Computed values

Task: estimate the r²SCAN+D3(BJ) result for cubic silicon(IV) oxide [Fd-3m].
Answer: electron effective mass 0.60 m0
In experiments on SiO2 (amorphous), the electron mass is 0.5 m_e (film, tunnelling effective mass, thermally grown thin oxide, Fowler-Nordheim tunnelling).

Q: What does PBEsol give for orthorhombic AlCuNi [Pmmm]?
A: The density of states N(E) averaged over approximately E_F ± 0.2 eV is 0.639 states/eV per atom.

Task: estimate the PBEsol result for tetragonal CSi3 [P-4m2].
Answer: volume 14.6 Å³/atom

Q: What does r2SCAN give for orthorhombic SnPb2SeTe2 [Imm2] (-1.6% biaxial strain in the (010) plane)?
A: The a is 4.419 Å, the length of lattice vector b is 6.384 Å, the c lattice constant is 13.39 Å, the mass per unit volume is 7.625 g/cc, the mean NN distance is 3.097 Å and the minimum first-shell distance around Sn is 3.008 Å.

Q: What does HSEsol give for monoclinic AlGaO3 [C2/m] (-0.8% uniaxial strain along [100])?
A: The computed minimum vertical band gap is 5.418 eV.
Experimentally, AlGaO3 (alloy, R-3c) has a band gap of 6.45 eV (film, XPS energy-loss onset).

Q: What does PBE give for hexagonal ordered W0.4Mo0.6N [P-6m2]?
A: The a is 2.872 Å, the c lattice constant is 14.40 Å, the mass per unit volume is 11.71 g/cc, the mean NN distance is 2.177 Å, the minimum first-shell distance around N is 2.160 Å and the maximum first-shell N–neighbour separation r_max is 2.241 Å.

Q: What does PBEsol give for monoclinic NiCoFe2B4 [Pm]?
A: The a is 5.216 Å, the length of lattice vector b is 2.992 Å, the c lattice constant is 7.851 Å, the mass per unit volume is 7.389 g/cc, the mean NN distance is 1.947 Å and the β (conventional cell) is 90.85 °.

Q: What does r2SCAN give for tetragonal MnVP [P4/nmm] (remark: doubtful)?
A: The density of states N(E) averaged over approximately E_F ± 0.2 eV is 0.757 states/eV per atom, the DOS spin polarization near E_F is -52.15 % and the maximum spin magnetic moment on a single atom is 2.094 Bohr magnetons.

Task: estimate the PET-OMat-S (machine-learned potential) result for orthorhombic ordered Ta0.5Nb0.5O2 [Cmmm].
Answer: wavenumber of the lowest-lying optical phonon at the Brillouin zone centre (negative if imaginary) 95.27 cm⁻¹

Q: What does mBJ give for Mg3Y2As4 [P-43m]?
A: The hole conductivity effective mass (directional harmonic mean) is 0.607 m0.

Q: What does HSE06@PBE give for AgNaBr2 [R-3m]?
A: The computed minimum vertical band gap is 3.584 eV.

Task: estimate the r2SCAN result for monoclinic MoZrN2 [C2/m] (+1.6% biaxial strain in the (001) plane) (remark: doubtful: the average over energy may be far from the value at the Fermi level itself, and can even change the other way).
Answer: density of states N(E) averaged over approximately E_F ± 0.4 eV 0.355 states/eV per atom

Task: estimate the PET-OMat-S (machine-learned potential) result for Ba2PbWO6 [I4/m].
Answer: volume 16.8 Å³/atom

Q: What does rSCAN give for monoclinic ordered Hf0.4Ti0.6N [C2/m] (+2.25% uniaxial strain along [001], other dimensions held)?
A: The density of states N(E) averaged over approximately E_F ± 0.2 eV is 0.387 states/eV per atom.

Task: estimate the PBEsol result for orthorhombic NiCo3Si8 [Cmmm] (-1.6% biaxial strain in the (001) plane).
Answer: volume 12.3 Å³/atom

Task: estimate the WC result for orthorhombic ordered TlGaSe0.5Te1.5 [Cmcm] (remark: doubtful: it includes the strain energy of another functional's geometry).
Answer: E_f -0.37 eV atom⁻¹

Task: estimate the LDA result for GaAlAs2 [P3m1].
Answer: Hill shear modulus 43.15 GPa, Young's modulus E in the Hill approximation 108.4 GPa, elastic constant C11 137.7 GPa, elastic constant C12 48.78 GPa and elastic constant C13 33.50 GPa

Task: estimate the SevenNet-0 (machine-learned potential) result for trigonal Cd2CaAs2 [P-3m1] (-1.5% biaxial strain in the (0001) plane) (remark: without LO-TO splitting).
Answer: highest optical phonon frequency at Γ 162 cm⁻¹

Task: estimate the PBE result for rhombohedral ordered In0.5Al0.5P0.25As0.75 [R3m].
Answer: computed energy gap 0.65 eV

Task: estimate the r2SCAN result for Cu4MgGa [P-6m2] (at 10 GPa).
Answer: volume 12.1 Å³/atom

Q: What does PET-OMat-S (machine-learned potential) give for KMgBi [P4/nmm]?
A: The bulk elastic modulus is 19 GPa.

Task: estimate the rev-vdW-DF2 result for orthorhombic HgAsNI2 [Amm2].
Answer: electron effective mass 0.79 m0

Task: estimate the WC result for orthorhombic ordered Mg0.5Zn0.5O [Pmc2_1].
Answer: bulk elastic modulus 137 GPa

Q: What does PBEsol give for cubic ordered AlP0.5As0.5 [F-43m]?
A: The energy relative to the ordered P-4m2 structure is 1.455 meV per atom and the hole conductivity effective mass (directional harmonic mean) is 0.278 m0.